DFT results

With PBEsol+D3, we obtain for a lead atom occupying a mercury lattice site (site 2 of 4) in Hg4BiS2Cl5 (P2_1, monoclinic) (1-in-8 replacement) (remark: doubtful: it includes the strain energy of another functional's geometry) a substitution energy of -0.59 eV. Calculations on a tantalum atom occupying a molybdenum lattice site in β-molybdenum digermanide (1-in-9 replacement) with HSE06 yield a substitution energy of 0.12 eV. Calculations on Pb7S5Se2 (P-1) with WC yield a calculated bandgap energy of 0.38 eV. With LDA, we obtain for Mn2Ag13Bi6O18 (R3m, rhombohedral) (pair in the far arrangement) a density of states N(E) averaged over approximately EF ± 0.4 eV of 0.104 states/eV per atom, a DOS spin polarization near EF of 9.47 %, a total magnetization of the cell of 6.999 μB and a max. atomic spin moment ms of 4.293 μB. With PBEsol, we obtain for NiSi (nickel monosilicide) (C2/m, monoclinic) a cell volume per atom of 11.8 Å3/atom. Experimentally, NiSi (Pnma) has a volume of 12.10 Å³/atom (diffraction). Calculations on Cs4Te3Se3 (P1, triclinic) with PET-OMAD-S+D3(BJ) (machine-learned potential) yield an E_f of -0.86 eV per atom. Calculations on Mn substituting for Re in KReBr6 (R-3) (1 in 4) with r2SCAN+SOC (remark: doubtful: the average over energy may be far from the value at the Fermi level itself, and can even change the other way) yield a density of states N(E) averaged over approximately EF ± 0.4 eV of 0.546 states/eV per atom. Calculations on a (100)-oriented MgMnGe surface (P4/nmm, tetragonal) (3.8 Å thin film) with r2SCAN+rVV10 (remark: doubtful: it includes the strain energy of another functional's geometry) yield an E_surf of 1.34 J/m^2. Calculations on Er substituting for W in tetragonal WO3 (P4/ncc) (12.5% Er) with PBEsol yield a length of lattice vector a of 5.357 angstrom, a c of 7.942 angstrom, an average of the 5 shortest interatomic distances from the doping site of 2.076 angstrom and a relative change in mean atomic volume of 5.110 %. Calculations on ZnCd3As4O14 (P1, triclinic) with HSE06 yield a calculated bandgap energy of 3.72 eV. With HISS, we obtain for a (11-20)-oriented NaMgCuF6 surface (P312, trigonal) (7.7 Å thin film) (remark: doubtful: the run may have ended in a false, metastable or unconverged electronic or spin state) a net spin moment of 0.07 μB per atom. Calculations on a neutral Cu-on-Mg antisite in Mg2YCu9 (C2/m) (36-atom cell) with optB88-vdW yield a density of states N(E) averaged over approximately EF ± 0.4 eV of 0.398 states/eV per atom.